We ran r2SCAN on hexagonal CsC6 [P63/mmc] and found that its ΔH_f is -0.07 eV per atom.

We ran r2SCAN on KW2O6 [Cmmm] and found that its ΔH_f is -2.30 eV per atom.

When monoclinic FeRh6B3 [Cm] is calculated with r2SCAN, the ΔH_f is -0.29 eV per atom.

We ran r2SCAN on rhombohedral Ni5Pt3O12 [R-3] and found that its ΔH_f is -0.90 eV per atom.

When cubic ordered DyIn0.25Ga0.75O3 [Ia-3] is calculated with r2SCAN, the ΔH_f is -3.00 eV per atom.

When Pd15Se2 [P-4m2] is calculated with r2SCAN, the ΔH_f is -0.06 eV per atom.

When monoclinic Ba2Bi2O5 [P21/c] is calculated with r²SCAN+rVV10, the ΔH_f is -2.16 eV per atom.

We ran r2SCAN on orthorhombic LaTi3VN5 [Pmmn] and found that its ΔH_f is -1.67 eV per atom.

We ran r2SCAN on monoclinic Yb4Ta6C9 [P2/m] and found that its ΔH_f is -0.52 eV per atom.

We ran r²SCANh on monoclinic CuGa15As15I [Cm] and found that its ΔH_f is -0.42 eV per atom.

When Re2P [Pnma] is calculated with r2SCAN, the ΔH_f is -0.31 eV per atom.

Experiment gives MgTi2O5 (Cmcm) a formation enthalpy of -2509 kJ/mol (298 K, NIST-JANAF thermochemical tables). We ran r²SCAN+U on karrooite (MgTi2O5) [Cmcm] and found that its ΔH_f is -3.27 eV per atom.